Calculated properties

formula; space group; case; method; remark; highest optical phonon frequency at Γ [cm⁻¹]; expt.
B1 N1; P63/mmc, no. 194; ε_biax = +2% in the (0001) plane, all other strains zero; rVV10; without LO-TO splitting; 1221; unstrained B1 N1 (hexagonal, AA' stacking, P63/mmc): highest zone-centre phonon = 1367 cm⁻¹ (infrared spectroscopy)
Cd1 Mn1 O2; P3m1, no. 156; -; PET-OMat-S (machine-learned potential); without LO-TO splitting; 479; -
2H-WTe2; P63/mmc; -; rev-vdW-DF2; without LO-TO splitting; 239; -
Cd1 Mg1 S1 Se1; P3m1, no. 156; -0.8% equibiaxial strain in (10-10); DFT (r2SCAN); without LO-TO splitting; 310; -
Bi3 S6 Sb1; R3m, no. 160; -; SevenNet-0+D3(BJ) (machine-learned potential); without LO-TO splitting; 262; -
Al3 Ta1; Cmmm, no. 65; -; DFT (PBEsol); without LO-TO splitting; 353; -
Cu3 P4 Sb2; P-43m, no. 215; -; MACE-MPA-0 (machine-learned potential); without LO-TO splitting; 329; -
Pt1 S4 Zr1; P2/m, no. 10; -; rVV10; without LO-TO splitting; 326; -